Computed values

Within GGA-PBEsol, MgCdZnO3 [Cm] (shear strain of +4.5% between the [010] and [001] directions) is found to have an energy relative to the unstrained structure of 4.296 meV/atom and a tangential stress of 2.342 GPa.

Within rigid-ion Morse (force field), BaCa2Ti3O9 [Cmmm] is found to have a lowest q = 0 optical phonon frequency ν_opt (minus sign if imaginary) of 77.21 cm-1.

Within GGA-PBEsol, Pt2GeSi [Pm] is found to have a volume of 15.5 Å^3/atom.

Within revPBE, wurtzite SiGe [P63mc] (+2.4% uniaxial strain along [11-20]) (remark: doubtful: so small a gap may close between the k-points) is found to have a theoretical electronic band gap of 0.10 eV. Experimentally, Si0.5Ge0.5 (alloy, amorphous) has an optical gap of 1.43 eV (film, hydrogenated a-Si,Ge:H, about 50 at.% Ge, magnetron sputtered, Tauc plot).

Y2HfGeO7 [Cm] (under 5 GPa) was studied in r²SCAN, where its largest Ge–ligand distance in the first coordination shell equals 1.927 Å and its relative volume variation equals -3.631 %.

Within PBE+U, SrCaSn2O6 [Imm2] is found to have an effective mass of electrons of 0.36 m_0.

MnGaTe2I [P2/m] was studied in HSE, where its highest spin moment of any atom equals 4.501 μB.

CsCl-type rubidium chloride (uniaxial [110] strain of +3.6%) was studied in GGA-PBEsol (remark: without LO-TO splitting), where its highest Γ-point phonon frequency equals 113 cm-1. Experimentally, RbCl (Fm-3m) has a highest zone-centre phonon of 118 cm⁻¹ (film, far-infrared transmission).

Within r2SCAN+rVV10, EuFe2PAs [I4mm] (uniaxial [100] strain of -0.8%) is found to have a net magnetic moment μ of 2.06 μ_B/atom.

Within PET-OMat-S (machine-learned potential), Ti8C5 [R-3m] (-1% (11-20) biaxial strain) is found to have an energy relative to the unstrained structure of 2.759 meV/atom and a ⟨σ_∥⟩ (tension positive) of -3.611 GPa.

Within MEAM (force field), titanium nitride (+2% [001] uniaxial strain, lateral dimensions fixed) is found to have a lowest q = 0 optical phonon frequency ν_opt (minus sign if imaginary) of 411.0 cm-1.

Within GGA-PBEsol, SnSi3O8 [P2/m] is found to have a lowest q = 0 optical phonon frequency ν_opt (minus sign if imaginary) of 172.8 cm-1, a mean clamped-ion dielectric constant of 3.778 and a static refractive index n(0) averaged over directions of 1.944.

WMo3Te8 [Imm2] (+1.5% uniaxial strain along [001]) was studied in rVV10, where its theoretical electronic band gap equals 0.68 eV.

Within GFN1-xTB (tight binding), omega-phase titanium (+3% biaxial (10-10) strain at constant perpendicular cell length) is found to have an energy relative to the unstrained structure of 32.94 meV/atom and a ⟨σ_∥⟩ (tension positive) of 8.121 GPa.

Within SevenNet-l3i5 (machine-learned potential), Ca2ZrTiO6 [Amm2] (remark: doubtful: it relaxed to a cell whose proportions differ from the given one's by over 8%) is found to have a total energy with respect to the P4/mmm structure of -59.09 meV/atom.

cubic CsPbBr3 [Pm-3m] was studied in PET-OMAD-S (machine-learned potential), where its volume equals 40.5 Å^3/atom. In the lab, it shows a volume of 40.45 Å³/atom (diffraction).